DFT results

| Compound | Method | Mean lattice thermal conductivity at 300 K [W/(m K)] | Mean lattice thermal conductivity at 300 K with a single isotope of each element [W/(m K)] | experiment |
|---|---|---|---|---|
| rock-salt MgO | PET-OMat-S (machine-learned potential) | 43.06 | 47.87 | thermal conductivity 53 W/(m K) (300 K, time-domain thermoreflectance) |